HfMo$_{2}$N$_{3}$ (P6$_{3}$/mmc) ((11-20) biaxial strain, ε = +2%) was studied in DFT-r2SCAN, where its near-Fermi-level density of states (DOS, window half-width ≈ 0.4 eV) equals 0.341 states/eV per atom, its energy difference ΔE with respect to the unstrained lattice equals 17.37 meV per atom and its mean in-plane stress σ$_{∥}$ (positive = tensile) equals 13.28 GPa.
V2Pt3SSe9 (P3m1) was studied in PBE+D3(BJ), where its near-Fermi-level density of states (DOS, window half-width ≈ 0.4 eV) equals 0.476 states/eV per atom, its spin polarisation in the vicinity of the Fermi level equals 63.75 % and its maximum local spin moment equals 1.454 μB.
TaTi2Co8Ni (Pmm2) was studied in DFT-PBE, where its near-Fermi-level density of states (DOS, window half-width ≈ 0.4 eV) equals 0.972 states/eV per atom, its spin polarisation in the vicinity of the Fermi level equals -56.42 % and its maximum local spin moment equals 1.126 μB.
TaNbCo$_{3}$Ga (P-6m2) (-2.4% strain along [0001], no Poisson relaxation) was studied in DFT-r2SCAN, where its near-Fermi-level density of states (DOS, window half-width ≈ 0.4 eV) equals 1.127 states/eV per atom.
Within DFT-r2SCAN, Co$_{3}$Ni$_{3}$Sn$_{4}$TeS$_{3}$ (Cm) (-2.4% uniaxial deformation along [010]) is found to have a near-Fermi-level density of states (DOS, window half-width ≈ 0.4 eV) of 0.590 states/eV per atom.
Within revTPSS, LiMn3Fe2O8 (R3m) (at 6 GPa) is found to have a near-Fermi-level density of states (DOS, window half-width ≈ 0.4 eV) of 0.450 states/eV per atom, a spin polarisation in the vicinity of the Fermi level of -97.54 % and a maximum local spin moment of 3.507 μB.
Within DFT (LDA), Mo3SnS8 (Pmm2) (-1.2% biaxial strain in the (010) plane) (remark: doubtful: the average over energy may be far from the value at the Fermi level itself, and can even change the other way) is found to have a near-Fermi-level density of states (DOS, window half-width ≈ 0.4 eV) of 0.229 states/eV per atom.
Si$_{6}$C$_{5}$Ge (Cm) ((001) biaxial strain, ε = +1%) was studied in DFT-PBE, where its near-Fermi-level density of states (DOS, window half-width ≈ 0.4 eV) equals 0.097 states/eV per atom, its energy difference ΔE with respect to the unstrained lattice equals 2.902 meV per atom and its mean in-plane stress σ$_{∥}$ (positive = tensile) equals 4.009 GPa.
Within DFT-PBEsol, Ti3W2Al11 (P4mm) (-0.8% uniaxial strain along [110]) is found to have a near-Fermi-level density of states (DOS, window half-width ≈ 0.4 eV) of 0.406 states/eV per atom, an energy difference ΔE with respect to the unstrained lattice of 0.863 meV per atom and a uniaxial stress (+ tensile, − compressive) of -2.257 GPa.
RuCoSi (Pm) was studied in DFT-PBE, where its near-Fermi-level density of states (DOS, window half-width ≈ 0.4 eV) equals 0.903 states/eV per atom.
Within DFT-PBE, PtNi$_{3}$Ge$_{2}$Si$_{2}$ (Pm) is found to have a near-Fermi-level density of states (DOS, window half-width ≈ 0.4 eV) of 0.304 states/eV per atom.
SeMoO6 (P6/mmm) (on the lattice of WMoO6) was studied in DFT-PBEsol (remark: doubtful), where its near-Fermi-level density of states (DOS, window half-width ≈ 0.4 eV) equals 0.352 states/eV per atom.
Within DFT-PBEsol, In$_{3}$NAsSb (P3m1) (at a pressure of 1 GPa) is found to have a near-Fermi-level density of states (DOS, window half-width ≈ 0.4 eV) of 0.153 states/eV per atom.
Within RPBE, RhIrO$_{4}$ (Pmn2$_{1}$) (+2.25% uniaxial deformation along [100]) is found to have a near-Fermi-level density of states (DOS, window half-width ≈ 0.4 eV) of 0.517 states/eV per atom.
Within rSCAN, CuAl2-type iron distannide (moments aligned ferromagnetically) is found to have a near-Fermi-level density of states (DOS, window half-width ≈ 0.4 eV) of 0.458 states/eV per atom, a spin polarisation in the vicinity of the Fermi level of -15.94 % and a maximum local spin moment of 2.123 μB. Experiment gives FeSn2 (I4/mcm) an ordered moment of 1.7 μB (for Fe, 5 K, magnetic structure in MAGNDATA).
L12 ZnPt$_{3}$ (Pm-3m) was studied in DFT-PBEsol, where its near-Fermi-level density of states (DOS, window half-width ≈ 0.4 eV) equals 0.803 states/eV per atom.